DFT results

formula, case, theory, V/N [Å^3/atom], experiment
MnP-type palladium monosilicide, -1.5% (001) biaxial strain, DFT (PBE), 14.8, unstrained PdSi (Pnma): volume 14.51 Å³/atom (diffraction)